Computed values

crystal  symmetry  case  theory  calculated minimum direct energy gap [eV]  expt.
rhombohedral CaNiF6  R-3  uniaxially strained by +4.5% along [1-100]  DD-r2SCANH  6.776  -
tetragonal K4OBrI  I4mm  -  r2SCAN+rVV10  1.490  -
orthorhombic YOF  Pnma  -  LMBJ  7.699  YOF (R-3m): band gap 7.2 eV (powder)
Bi2Se3  R-3c  -  DFT-PBEsol  1.016  Bi2Se3 (rhombohedral, R-3m): band gap 0.3 eV (single crystal)
tetragonal SrPbCl4  P4/mmm  constrained to the BaPbCl4 lattice  rSCAN  4.112  -
Ga4P3As  P3m1  +1% biaxial strain in the (11-20) plane  HISS  2.118  -
rhombohedral NaLaSe2  R-3m  -  PBE0@PBE  4.243  -
tetragonal ScAl2N3  I-4m2  uniaxially strained by -1% along [001]  DFT-HSE06  3.637  -
tetragonal AgAlSe2  P-4m2  (001) in-plane biaxial strain of -1.2%  DFT-HSE06  1.892  unstrained AgAlSe2 (chalcopyrite, I-42d): band gap 2.55 eV
monoclinic Mg4ZnCdAs4  Cm  -  DFT-PBEsol  0.526  -
rhombohedral AgTaCl6  R-3  (0001) in-plane biaxial strain of +1.5%  DFT-HSE06  3.385  -
Sr3PCl3  Pm-3m  -  SCAN0  3.364  -
monoclinic SrAsH  P2_1/m  (010) in-plane biaxial strain of +1.6%, no out-of-plane cell relaxation  DFT-PBEsol  0.551  -
orthorhombic Y2WN4  Fddd  -  DFT-r2SCAN  1.573  -
tetragonal Al2CO  P-4m2  -  DFT-PBEsol  1.212  -
monoclinic Zn2TeSe  Cm  -  DFT-HSE06  2.029  ZnSe0.5Te0.5 (alloy, F-43m): band gap 2.3 eV
Ba4N2HBr  R-3m  -0.75% biaxial strain in the (0001) plane  DFT-HSE06  2.054  -
Mg2Cd2ZnTe5  R3m  +3.38% shear strain between [0001] and [1-100]  rMS-RPBEl  1.331  -
tetragonal Cs2CdO2  I4/mmm  constrained to the Rb2CdO2 lattice  r2SCAN+rVV10  2.225  -
RbSbO2  C2/c  -  DD-r2SCANH  4.438  -
monoclinic SrC2  C2/m  constrained to the CaC2 lattice  evGW0@PBEsol  3.899  -
monoclinic LiAl2S3I  Cm  -  RS-DDH  3.908  -
Cs2Li3I5  C2/m  at 4 GPa  N12-SX  4.897  -
tetragonal GaAl2As3  I-4m2  uniaxially strained by -1% along [001]  DFT-HSE06  2.057  -